Compound & Space group & Case & measured & Theory & Remark & Result \\
\hline
MgCd3Se4 & P-43m & As substituting for Se, 1 in 16 & - & PET-OMat-S (machine-learned potential) & - & substitution energy 1.85 eV \\
BeCN2 & I-42d, tetragonal & (1 1 0) slab, d_slab = 5.4 Å & - & r²SCAN+D4 & - & electron affinity 1.44 eV \\
Zn4P6N12Se & I-43m, cubic & neutral selenium on the phosphorus site, 46-atom cell, chemical potentials of the pure elements & - & SevenNet-0 (machine-learned potential) & - & formation energy 5.30 eV \\
CoIn2 & Fddd, orthorhombic & - & - & r2SCAN meta-GGA & - & theoretical energy gap 0.00 eV \\
Ba2SiSe4 & Ama2, orthorhombic & boron replacing silicon, 1 out of 4 & - & r2SCAN meta-GGA & - & theoretical largest energy gap near the Fermi level 2.519 eV; theoretical highest occupied to lowest unoccupied eigenvalue gap 0.064 eV \\
wolframite-type NiMoO4 & - & platinum replacing molybdenum, 1 out of 4 & undoped NiMoO4 (P2/c): band gap = 1.7 eV (polycrystal, 295 K, optical reflectance edge) & HSE06 hybrid DFT & - & theoretical largest energy gap near the Fermi level 0.606 eV; theoretical highest occupied to lowest unoccupied eigenvalue gap 0.606 eV; cell spin magnetic moment 6 μB; maximum local spin moment 1.622 μB \\
M'-type GdTaO4 & - & titanium replacing tantalum, 1 out of 4 & - & HSE06 hybrid DFT & doubtful: it includes the strain energy of another functional's geometry & substitution energy 2.95 eV \\
SrCu2O3 & Cmmm, orthorhombic & fluorine replacing oxygen (3-fold site), 1 out of 18 & - & r2SCAN meta-GGA & - & density of states within about 0.4 eV of the Fermi energy 0.307 states/eV per atom \\
Ti2Rh & I4/mmm, tetragonal & (1 1 0) slab, d_slab = 8.6 Å & - & vdW-DF-cx & doubtful: it includes the strain energy of another functional's geometry & specific surface energy 2.60 J m⁻² \\
Hf3TaNb3C7 & Cm, monoclinic & neutral carbon-site vacancy (site 5 of 7), periodic cell with 42 atoms & - & DFT (PBEsol) & - & density of states within about 0.4 eV of the Fermi energy 0.275 states/eV per atom \\
LuCuIn & P31m, trigonal & scandium replacing lutetium, 1 out of 9 & - & r2SCAN meta-GGA & - & unit-cell parameter a 7.382 Å; c 3.746 Å; ⟨d⟩ from the doped site to its 11 NNs 3.040 Å; relative variation of the volume per atom -0.780 % \\
CaPd4In2 & P42/mnm & (100) surface, 11.7 Å film & - & HSE06 hybrid DFT & - & work function Φ 3.47 eV \\